{"compound": "Fe2O3 (ferric oxide)", "space_group": "No. 167", "method": "PBEsol", "volume [Å³ per atom]": 9, "measured": "volume 10.06 Å³/atom (diffraction)"}
{"compound": "Y4RuCu3", "system": "(110) film, about 7 Å thick", "method": "PBEsol", "lattice constant a [Å]": 4.802, "lattice constant b [Å]": 13.74, "mean distance to the nearest neighbour [Å]": 2.848, "height between the outermost atoms [Å]": 4.879}
{"compound": "GaAlNi10As2", "space_group": "No. 139", "method": "r2SCAN", "volume [Å³ per atom]": 12}
{"compound": "Zn4Sc2YMg", "space_group": "No. 166", "method": "SCAN+rVV10", "density of states within about 0.4 eV of the Fermi level [states/eV per atom]": 0.597}
{"compound": "Ga2Al3AsSb4", "space_group": "Cm", "method": "HSE06", "volume [Å³ per atom]": 28}
{"compound": "Cd3STe2", "space_group": "P3m1", "system": "(11-20) surface, 11.1 Å film", "method": "r²SCAN+D3(BJ)-ATM", "electron affinity [eV]": 4.0}
{"compound": "LaPdSn2", "space_group": "Cmcm", "system": "(100) surface, 4.5 Å film", "method": "r2SCAN", "mean distance to the nearest neighbour [Å]": 2.805, "distance between the film's outermost nuclei [Å]": 2.869, "shortest distance between two atoms [Å]": 2.695}
{"compound": "Cu3Ag3P2S8", "space_group": "No. 1", "system": "Au dopant on an Ag site (site 3 of 3), 1 in 6", "method": "PBE0", "calculated widest gap near the Fermi level [eV]": 3.007, "calculated gap between filled and empty levels [eV]": 3.007, "measured": "undoped Ag1.5Cu1.5PS4 (alloy, Pmn21): band gap 2.37 eV (diffuse reflectance)"}
{"compound": "In5ZnCa", "space_group": "No. 123", "system": "Y dopant on a Ca site, 1 in 4", "method": "rev-vdW-DF2", "density of states within about 0.4 eV of the Fermi level [states/eV per atom]": 0.410}
{"compound": "Zn7AuPt2(11-20) surface", "space_group": "No. 156", "system": "6.4 Å film", "method": "r2SCAN", "surface energy [J/m²]": 1.0}
{"compound": "K3NiO2", "space_group": "P41212", "system": "neutral Ni interstitial, 24-atom cell", "method": "HSE06", "remark": "doubtful", "calculated widest gap near the Fermi level [eV]": 1.682}
{"compound": "Mo5V3N8", "space_group": "No. 187", "system": "In dopant on a Mo site (site 1 of 3), 6.67% In", "method": "HSE06", "density of states within about 0.4 eV of the Fermi level [states/eV per atom]": 0.308}
{"compound": "Pd2La2Mg3(100) surface", "space_group": "No. 12", "system": "14.4 Å film", "method": "HSE06", "density of states within about 0.2 eV of the Fermi level [states/eV per atom]": 0.536}
{"compound": "SnAl15Ag16", "space_group": "No. 160", "method": "r2SCAN", "remark": "doubtful", "density of states within about 0.4 eV of the Fermi level [states/eV per atom]": 0.262}
{"compound": "TaW3S2Se6", "space_group": "P-6m2", "method": "LDA", "density of states within about 0.4 eV of the Fermi level [states/eV per atom]": 0.189}
{"compound": "CdSn5O6", "space_group": "Pm", "system": "sheet, 1 layer", "method": "MACE-MPA-0 (machine-learned potential)", "remark": "doubtful: it includes the strain energy of another functional's geometry", "energy of formation [eV per atom]": -1.3}
{"compound": "Bi2Na5Cs", "space_group": "No. 156", "method": "r2SCAN", "bulk modulus [GPa]": 13}
{"compound": "Ga3In4N7", "space_group": "No. 160", "system": "neutral In-on-Ga antisite (site 1 of 3), 42-atom cell, from the pure elements", "method": "HSE06", "remark": "doubtful: it includes the strain energy of another functional's geometry", "defect formation energy [eV]": 0.9}
{"compound": "GaFe5", "space_group": "No. 12", "method": "r2SCAN", "density of states within about 0.4 eV of the Fermi level [states/eV per atom]": 0.510, "spin polarisation near the Fermi level [%]": -27.87, "largest spin moment on one atom [μB]": 2.728}
{"compound": "RbLi2AcBi2", "space_group": "P-3m1", "method": "PBEsol", "elastic constant C13 [GPa]": 13.33, "elastic constant C33 [GPa]": 29.17, "elastic constant C44 [GPa]": 14.61, "Poisson's ratio (Hill average)": 0.192, "longitudinal speed of sound in a polycrystal [km/s]": 2.715, "transverse speed of sound in a polycrystal [km/s]": 1.676}
{"compound": "Nb6PdGa", "space_group": "Pm-3", "system": "neutral Pd-on-Ga antisite, 32-atom cell", "method": "r2SCAN", "density of states within about 0.4 eV of the Fermi level [states/eV per atom]": 1.071}
{"compound": "La2PdAgGe2", "space_group": "P-6m2", "system": "(11-20) surface, 4.4 Å film", "method": "r2SCAN", "surface energy [J/m²]": 1.2}
{"compound": "Pd5Ti3", "space_group": "No. 123", "system": "Nb dopant on a Pd site (next to 9 Pd and 5 Ti), 1 in 20", "method": "HSE06", "density of states within about 0.4 eV of the Fermi level [states/eV per atom]": 0.520}
{"compound": "MnTiO4", "space_group": "No. 119", "system": "vanadium dopant on a Mn site, 1 in 5", "method": "PBEsol", "net spin moment of the cell [μB]": 12.99, "largest spin moment on one atom [μB]": 2.534}
{"compound": "TaZr3Y3N8", "space_group": "No. 166", "system": "neutral Ta self-interstitial, 60-atom cell", "method": "r²SCAN+SOC", "density of states within about 0.4 eV of the Fermi level [states/eV per atom]": 0.202}
{"compound": "BiY2SbO8", "space_group": "No. 65", "method": "SevenNet-0 (machine-learned potential)", "volume [Å³ per atom]": 14}
{"compound": "Rb3KAu2Sb2", "space_group": "Pm", "system": "Sr substituting for Rb (site 1 of 3), 1 in 12", "method": "HSE06", "calculated widest gap near the Fermi level [eV]": 1.405, "calculated gap between filled and empty levels [eV]": 0.000}
{"compound": "Pt4Ti4Ge3Si", "space_group": "No. 8", "system": "neutral Pt-on-Ge antisite (site 1 of 3), 36-atom cell", "method": "HSE06", "calculated gap between filled and empty levels [eV]": 0.000, "largest spin moment on one atom [μB]": 0.270}
{"compound": "Zn4HgTe5(100) surface", "space_group": "No. 119", "system": "8.7 Å film", "method": "HSE06", "calculated band gap [eV]": 2.1}
{"compound": "SnNa2I4", "space_group": "No. 65", "method": "DD-r²SCANH", "calculated band gap [eV]": 3.7}
{"compound": "MnBi2S4", "space_group": "C2/m", "system": "neutral S-on-Mn antisite (site 1 of 2), 28-atom cell, from the pure elements", "method": "PBEsol", "remark": "not the ground state", "defect formation energy [eV]": 1.9}
{"compound": "TiPt4Se5Te5", "space_group": "P3m1", "system": "neutral Ti interstitial, 45-atom cell", "method": "HSE06+D3(BJ)", "density of states within about 0.4 eV of the Fermi level [states/eV per atom]": 0.281, "spin polarisation near the Fermi level [%]": 21.77, "net spin moment of the cell [μB]": 3.593, "largest spin moment on one atom [μB]": 1.321}